crystal & symmetry & method & result & measured \\
\hline
IrPt3Ag4 & P-6m2 & PET-OMat-S (machine-learned potential) & polycrystalline shear modulus in the Voigt-Reuss-Hill approximation 57.11 GPa; Hill Young's modulus EH 153.9 GPa; stiffness matrix element C11 303.1 GPa; stiffness matrix element C12 129.2 GPa; stiffness matrix element C13 97.89 GPa; stiffness matrix element C33 263.1 GPa & - \\
CdP2 & I4122 & PET-OMat-S+D3(BJ) (machine-learned potential) & polycrystalline shear modulus in the Voigt-Reuss-Hill approximation 24.47 GPa; Hill Young's modulus EH 62.83 GPa; stiffness matrix element C11 53.24 GPa; stiffness matrix element C12 40.63 GPa; stiffness matrix element C13 39.98 GPa; stiffness matrix element C33 107.0 GPa & - \\
WMoB₂ & I-4m2 & MACE-MPA-0 (machine-learned potential) & polycrystalline shear modulus in the Voigt-Reuss-Hill approximation 208.2 GPa; Hill Young's modulus EH 535.5 GPa; stiffness matrix element C11 657.4 GPa; stiffness matrix element C12 289.6 GPa; stiffness matrix element C13 317.2 GPa; stiffness matrix element C33 594.2 GPa & - \\
In₃Ga₅N₈ & P3m1 & PET-OMat-S (machine-learned potential) & polycrystalline shear modulus in the Voigt-Reuss-Hill approximation 78.45 GPa; Hill Young's modulus EH 199.0 GPa; stiffness matrix element C11 251.7 GPa; stiffness matrix element C12 90.08 GPa; stiffness matrix element C13 76.99 GPa; stiffness matrix element C33 299.4 GPa & - \\
BaCuGaP₂ & I-4m2 & PET-OMAD-S (machine-learned potential) & polycrystalline shear modulus in the Voigt-Reuss-Hill approximation 27.67 GPa; Hill Young's modulus EH 72.16 GPa; stiffness matrix element C11 129.4 GPa; stiffness matrix element C12 28.64 GPa; stiffness matrix element C13 37.04 GPa; stiffness matrix element C33 91.74 GPa & - \\
sapphire (alumina) & - & PBEsol & polycrystalline shear modulus in the Voigt-Reuss-Hill approximation 153.2 GPa; Hill Young's modulus EH 379.5 GPa; stiffness matrix element C11 466.5 GPa; stiffness matrix element C12 156.2 GPa; stiffness matrix element C13 117.1 GPa; stiffness matrix element C33 466.0 GPa & shear modulus = 162 GPa (isotropic average), Young's modulus = 400 GPa (rhombohedral, ceramic, 293 K), C11 = 497.3 GPa (sapphire, single crystal), C12 = 162.6 GPa (sapphire, single crystal), C13 = 110.9 GPa (single crystal, 300 K), C33 = 501 GPa (corundum, 298 K) \\
Pd₂HgCoO₄ & C2/m & PET-OMAD-S (machine-learned potential) & polycrystalline shear modulus in the Voigt-Reuss-Hill approximation 43.49 GPa; Hill Young's modulus EH 117.7 GPa & - \\
Cd₄S₃Te & Pmm2 & PET-OMat-S (machine-learned potential) & polycrystalline shear modulus in the Voigt-Reuss-Hill approximation 16.17 GPa; Hill Young's modulus EH 43.53 GPa; ν_VRH 0.346; speed of sound (longitudinal, polycrystalline) 3.736 km/s; vt (polycrystal) 1.814 km/s; Debye temperature ΘD from the average sound velocity 198.8 K & - \\
WSiC₂ & P6₃mc & PET-MAD-S 1.6 (machine-learned potential) & polycrystalline shear modulus in the Voigt-Reuss-Hill approximation 110.2 GPa; Hill Young's modulus EH 286.8 GPa; stiffness matrix element C11 394.1 GPa; stiffness matrix element C12 151.5 GPa; stiffness matrix element C13 142.4 GPa; stiffness matrix element C33 513.8 GPa & - \\
ReWMoO₉ & P2/m & MACE-MPA-0 (machine-learned potential) & polycrystalline shear modulus in the Voigt-Reuss-Hill approximation 92.78 GPa; Hill Young's modulus EH 232.6 GPa; highest Γ-point phonon frequency of the simulation cell 865.2 1/cm & - \\
Au₃CuSn₄ & C2/m & PET-OMAD-S (machine-learned potential) & polycrystalline shear modulus in the Voigt-Reuss-Hill approximation 25.24 GPa; Hill Young's modulus EH 68.90 GPa; ν_VRH 0.365; speed of sound (longitudinal, polycrystalline) 3.294 km/s; vt (polycrystal) 1.519 km/s; Debye temperature ΘD from the average sound velocity 183.4 K & - \\
Pt2Co3Ni3 & C2/m & EAM (force field) & polycrystalline shear modulus in the Voigt-Reuss-Hill approximation 62.82 GPa; Hill Young's modulus EH 170.4 GPa; highest Γ-point phonon frequency of the simulation cell 287.1 1/cm; energy of mixing ΔE_mix (reference states: PtNi₃ and PtCo₃, both in space group Cmmm) 0.855 meV/atom; ν_VRH 0.357; speed of sound (longitudinal, polycrystalline) 4.621 km/s & - \\
Pb2Si3Ge & P-6m2 & PET-OMat-S (machine-learned potential) & polycrystalline shear modulus in the Voigt-Reuss-Hill approximation 20.64 GPa; Hill Young's modulus EH 54.07 GPa; stiffness matrix element C11 84.60 GPa; stiffness matrix element C12 33.61 GPa; stiffness matrix element C13 24.96 GPa; stiffness matrix element C33 91.18 GPa & - \\
GaInSb₂ & P3m1 & SevenNet-0+D3(BJ) (machine-learned potential) & polycrystalline shear modulus in the Voigt-Reuss-Hill approximation 12.50 GPa; Hill Young's modulus EH 34.14 GPa; stiffness matrix element C11 57.27 GPa; stiffness matrix element C12 35.10 GPa; stiffness matrix element C13 32.40 GPa; stiffness matrix element C33 66.89 GPa & - \\
Ba₃ZrSn₂O₉ & P-3m1 & MACE-MPA-0 (machine-learned potential) & polycrystalline shear modulus in the Voigt-Reuss-Hill approximation 82.51 GPa; Hill Young's modulus EH 205.9 GPa; highest Γ-point phonon frequency of the simulation cell 710.6 1/cm; energy of mixing ΔE_mix (reference states: BaSnO₃ and BaZrO₃, both in space group Pm-3m) -14.39 meV/atom; ν_VRH 0.248; speed of sound (longitudinal, polycrystalline) 6.118 km/s & - \\
BiSbSeTe₂ & R3m & PET-MAD-S 1.6+D3(BJ) (machine-learned potential) & polycrystalline shear modulus in the Voigt-Reuss-Hill approximation 18.94 GPa; Hill Young's modulus EH 47.45 GPa; stiffness matrix element C11 68.26 GPa; stiffness matrix element C12 20.30 GPa; stiffness matrix element C13 19.53 GPa; stiffness matrix element C33 40.87 GPa & - \\
CdMg3SeTe3 & Pmm2 & LDA & polycrystalline shear modulus in the Voigt-Reuss-Hill approximation 13.34 GPa; Hill Young's modulus EH 36.32 GPa; ν_VRH 0.361; speed of sound (longitudinal, polycrystalline) 3.783 km/s; vt (polycrystal) 1.762 km/s; Debye temperature ΘD from the average sound velocity 187.5 K & - \\
Ta₃Nb₃C₂N₄ & C2 & PET-OMat-S (machine-learned potential) & polycrystalline shear modulus in the Voigt-Reuss-Hill approximation 157.2 GPa; Hill Young's modulus EH 398.0 GPa; highest Γ-point phonon frequency of the simulation cell 729.8 1/cm; energy of mixing ΔE_mix (reference states: TaNbN₂ and TaNbC₂, both in space group C2) -38.48 meV/atom; ν_VRH 0.266; speed of sound (longitudinal, polycrystalline) 6.840 km/s & - \\
SnGeSeTe & R3m & MACE-MPA-0 (machine-learned potential) & polycrystalline shear modulus in the Voigt-Reuss-Hill approximation 13.57 GPa; Hill Young's modulus EH 35.11 GPa; stiffness matrix element C11 64.06 GPa; stiffness matrix element C12 20.14 GPa; stiffness matrix element C13 22.00 GPa; stiffness matrix element C33 26.04 GPa & - \\
Ru6Ga5Al & Pmmm & PET-OMat-S (machine-learned potential) & polycrystalline shear modulus in the Voigt-Reuss-Hill approximation 84.71 GPa; Hill Young's modulus EH 222.0 GPa & - \\
Sn₃CSi₁₂ & P3m1 & MACE-MPA-0 (machine-learned potential) & polycrystalline shear modulus in the Voigt-Reuss-Hill approximation 33.71 GPa; Hill Young's modulus EH 86.77 GPa; stiffness matrix element C11 114.1 GPa; stiffness matrix element C12 52.51 GPa; stiffness matrix element C13 34.52 GPa; stiffness matrix element C33 140.0 GPa & - \\
CsRb4Ca2As3 & I4/mmm & PET-MAD-S 1.6+D3(BJ) (machine-learned potential) & polycrystalline shear modulus in the Voigt-Reuss-Hill approximation 14.40 GPa; Hill Young's modulus EH 35.64 GPa; stiffness matrix element C11 43.62 GPa; stiffness matrix element C12 16.45 GPa; stiffness matrix element C13 10.78 GPa; stiffness matrix element C33 40.88 GPa & - \\
La₃LuN₄ & Pm-3m & PET-OMat-S+D3(BJ) (machine-learned potential) & polycrystalline shear modulus in the Voigt-Reuss-Hill approximation 79.38 GPa; Hill Young's modulus EH 199.1 GPa; highest Γ-point phonon frequency of the simulation cell 304.2 1/cm; ν_VRH 0.254; speed of sound (longitudinal, polycrystalline) 5.530 km/s; vt (polycrystal) 3.176 km/s & - \\
zinc germanium nitride & R3m & PBE & polycrystalline shear modulus in the Voigt-Reuss-Hill approximation 74.43 GPa; Hill Young's modulus EH 190.7 GPa; stiffness matrix element C11 262.6 GPa; stiffness matrix element C12 106.7 GPa; stiffness matrix element C13 70.24 GPa & - \\